Calculated properties

crystal & space group & case & theory & cell volume per atom [Å^3/atom] & expt. \\
\hline
α-quartz SiO2 & P3121 & +1.2% uniaxial strain along [0001] & non-SCC DFTB (tight binding) & 12.4 & unstrained SiO2 (P3121): volume = 12.58 Å³/atom (diffraction) \\
AlB2-type niobium diboride & - & -1% uniaxial deformation along [0001] & GGA-PBEsol & 9.1 & - \\
AlBNP & R3m & - & vdW-DF2 & 12.3 & - \\
gamma-magnesium orthosilicate & - & +0.8% equibiaxial strain in (001) & PET-MAD-S 1.6 (machine-learned potential) & 9.5 & unstrained Mg2SiO4 (Fd-3m): volume = 9.36 Å³/atom (diffraction) \\
antifluorite lithium selenide & - & -2% equibiaxial strain in (111) & PET-OMat-S (machine-learned potential) & 17.5 & unstrained Li2Se (Fm-3m): volume = 18.05 Å³/atom (diffraction) \\
hexagonal LiO & P63/mmc & - & GGA-PBEsol & 8.0 & volume = 8.37 Å³/atom (diffraction) \\
fcc calcium & - & - & GGA-PBE & 42.2 & volume = 43.93 Å³/atom (298 K, diffraction) \\
ordered Al₀.₅In₀.₅N & R3̄m & - & TPSS & 10.6 & - \\
Ga2AlSb3 & P3m1 & - & LDA & 27.9 & - \\
zinc-blende ZnS & F4̄3m & +0.5% uniaxial deformation along [111] & AM05 & 19.3 & unstrained ZnS (F-43m): volume = 20.51 Å³/atom (diffraction) \\
zinc-blende BP & F-43m & - & GGA-PBEsol & 11.6 & volume = 11.77 Å³/atom (diffraction) \\
ordered Ga₀.₅Al₀.₅P & P3m1 & - & LDA & 20.1 & - \\
SrRh₂P₂ & I4/mmm & - & MACE-MPA-0 (machine-learned potential) & 19.0 & - \\
zinc-blende CdTe & F-43m & - & WC & 33.9 & volume = 34.01 Å³/atom (diffraction) \\
rock-salt MgS & Fm-3m & - & GGA-PBE & 17.9 & volume = 17.61 Å³/atom (diffraction) \\
rhombohedral gallium trifluoride & - & - & LDA & 10.6 & volume = 11.77 Å³/atom (293 K, diffraction) \\
MgCd₂Se₃ & I4̄m2 & - & r²SCAN & 28.0 & - \\
ZrTa₃C₄ & Pm3̄m & - & GGA-PBE & 11.6 & - \\
zinc-blende GaAs & F-43m & +3% uniaxial strain along [001] & PET-OMAD-S+D3(BJ) (machine-learned potential) & 22.2 & unstrained GaAs (F-43m): volume = 22.59 Å³/atom (diffraction) \\
ordered AlAs₀.₅Sb₀.₅ & P4̄m2 & -2% equibiaxial strain in (001) & PET-OMat-S (machine-learned potential) & 26.2 & - \\
Ti₂CuAg & P4/mmm & - & r²SCAN & 15.4 & - \\
chalcopyrite AgGaSe2 & I-42d & - & vdW-DF-C09 & 25.3 & volume = 24.26 Å³/atom (diffraction) \\
tetragonal thallium indium diselenide & I4/mcm & - & LDA & 25.9 & volume = 27.77 Å³/atom (diffraction) \\
HfNbC₂ & R3̄m & - & GGA-PBEsol & 11.6 & - \\